{"formula": "NaZr2Cl6 (sodium zirconium chloride)", "sg": "P-31m", "xc": "PBEsol", "density of states within about 0.2 eV of the Fermi energy [states/eV per atom]": 0.900}
{"formula": "In2TiBr2I4", "sg": "C2/m", "xc": "PBEsol", "volume [A^3/atom]": 33}
{"formula": "L12 CoPt3", "xc": "vdW-DF-cx", "net magnetization [μB/atom]": 0.7, "observed": "saturation moment per atom 0.61 μB"}
{"formula": "Pb3Cd2Se5 (lead cadmium selenide)", "sg": "R-3m", "xc": "HSE06", "ΔHf [eV atom⁻¹]": -0.6}
{"formula": "IBr3", "sg": "P-1", "case": "under 3 GPa", "xc": "DD-r2SCANH", "calculated band-gap energy [eV]": 1.9}
{"formula": "Li2HgSiSSe3", "sg": "Cm", "xc": "r2SCAN+D3(BJ)", "remark": "doubtful", "mh* (harmonic average over directions) [m0]": 1.065}
{"formula": "ZrSn2S6 (zirconium tin sulfide)", "sg": "P-3m1", "case": "same cell size and shape as ZrSn2Se6", "xc": "r2SCAN+D3(BJ)", "calculated minimum direct band gap [eV]": 1.852}
{"formula": "NiAs-type titanium monosulfide", "xc": "r²SCAN", "volume [A^3/atom]": 15, "observed": "volume 15.18 Å³/atom (diffraction)"}
{"formula": "phi-AgIn2", "sg": "I4/mcm", "case": "uniaxial strain ∥ [110]: +1%", "xc": "HSEsol", "density of states within about 0.2 eV of the Fermi energy [states/eV per atom]": 0.303}
{"formula": "intermetallic Co5Ni2", "sg": "C2/m", "xc": "PBEsol+DMFT", "largest long-lived d-shell local moment in the paramagnetic state [μB]": 0.838, "largest instantaneous d-electron local moment [μB]": 1.626, "quasiparticle mass enhancement": 2.274}
{"formula": "SnPt3S4Se4", "sg": "P3m1", "case": "under 2 GPa", "xc": "rev-vdW-DF2", "density of states within about 0.4 eV of the Fermi energy [states/eV per atom]": 0.227}
{"formula": "intermetallic TaCoAg2Al4", "sg": "P4/mmm", "xc": "MS-PBEl", "net magnetization [μB/atom]": 0.3}
{"formula": "TaOsAgO6 (tantalum osmium silver oxide)", "sg": "P312", "case": "biaxial ε∥ = +2%, (0001) plane", "xc": "r2SCAN+rVV10", "calculated band-gap energy [eV]": 0.0}
{"formula": "Sn2ZrS4Te2", "sg": "P-3m1", "xc": "r2SCAN+rVV10", "volume [A^3/atom]": 26}
{"formula": "MnFe5Al6", "sg": "P4/mmm", "case": "+3.38% shear strain between [110] and [001]", "xc": "PBEsol", "calculated band-gap energy [eV]": 0.0}
{"formula": "RuGaO4 (ruthenium gallium oxide)", "sg": "P2_1/c", "xc": "MACE-MPA-0 (machine-learned potential)", "remark": "without LO-TO splitting", "maximum zone-center phonon frequency (no LO-TO splitting) [cm⁻¹]": 647}